First-principles data

With HSE06, we obtain for tetragonal GeSi₂ in I4̄m2, #119 (uniaxial [001] strain of +1.2%) a theoretical E_gap of 1.06 eV.
Calculations on monoclinic SrV₂O₆ in C2/m, #12 (pressure: 4 GPa) with r²SCAN yield a theoretical E_gap of 2.69 eV.
With LDA, we obtain for rhombohedral Ga₃AlAs₃Sb in R3m, #160 a theoretical E_gap of 0.00 eV.
Calculations on Al3BP4 in Pmm2 with M05 yield a theoretical E_gap of 2.61 eV.
Calculations on rhombohedral CsTlBa₂Br₆ in R3, #146 with SOGGA11-X yield a theoretical E_gap of 6.70 eV.
Calculations on trigonal MgCdZnO₃ in P3̄m1, #164 (-3% strain along [0001], no Poisson relaxation) with r²SCAN yield a theoretical E_gap of 1.87 eV.
Calculations on CrB-type NbB in Cmcm, #63 (-1.6% isotropic strain within the (001) plane) with PBEsol yield a theoretical E_gap of 0.00 eV. As measured, unstrained NbB (B_f, Cmcm) has a band gap of 0 eV (a metal, no gap).
Calculations on tetragonal SrRhGa in P4/nmm, #129 (+1.5% isotropic strain within the (001) plane) with HISS yield a theoretical E_gap of 0.00 eV.
Calculations on monoclinic Cd₃PClI₂ in Pm, #6 with DSH yield a theoretical E_gap of 2.88 eV.
Calculations on tetragonal AgBiOSe in P4/nmm, #129 (-1.5% isotropic strain within the (110) plane) with rMGGAC yield a theoretical E_gap of 0.95 eV. When unstrained AgBiOSe (P4/nmm) is measured, the band gap is 0.95 eV (powder, diffuse reflectance).
With r²SCAN+rVV10, we obtain for orthorhombic PbHgSn₂Se₄ in Pmmm, #47 a theoretical E_gap of 0.00 eV.
With WC, we obtain for orthorhombic BaPtAu₄ in Cmmm, #65 (pressure: 4 GPa) a theoretical E_gap of 0.00 eV.
With HLE16, we obtain for monoclinic GaAlAs₂ in C2/m, #12 (lattice parameters set to GaAlP₂ values) a theoretical E_gap of 0.80 eV.
Calculations on Ti4RuAlC2 in P-6m2 (on the lattice of Zr4RuAlC2) with HSE06 yield a theoretical E_gap of 0.00 eV.
Calculations on tetragonal NbSe₂ in P4₂/mnm, #136 (pressure: 2.5 GPa) with BLYP yield a theoretical E_gap of 0.00 eV. Experimentally, NbSe2 (P63/mmc) at ambient pressure has a band gap of 0 eV (a metal, no gap).
With rSCAN, we obtain for tetragonal ScGaAlN₃ in I4mm, #107 a theoretical E_gap of 1.22 eV.
With HSE06, we obtain for rhombohedral SnGeBi₂Te₅ in R3m, #160 (uniaxial [11̄00] strain of +0.8%) a theoretical E_gap of 0.38 eV.
With r²SCAN+rVV10, we obtain for monoclinic Cs₂Li₃At₅ in C2/m, #12 a theoretical E_gap of 3.39 eV.
Calculations on rhombohedral Sn₃TeSe₈ in R3̄m, #166 (+0.75% shear, axes [112̄0] and [0001]) with HISS yield a theoretical E_gap of 0.38 eV.
Calculations on monoclinic CsK₂Na₂H₅ in C2/m, #12 with rev-vdW-DF2 yield a theoretical E_gap of 2.50 eV.
With HISS, we obtain for Li2TlGaTe4 in I-4 a theoretical E_gap of 1.87 eV.
With HSE06+D3, we obtain for orthorhombic InSBr in Pmn2₁, #31 a theoretical E_gap of 2.77 eV.
Calculations on tetragonal HfZr₂PbO₈ in I4̄2m, #121 with r²SCANh yield a theoretical E_gap of 3.42 eV.
Calculations on rhombohedral YNaOS in R3̄m, #166 with HSE06 yield a theoretical E_gap of 4.04 eV.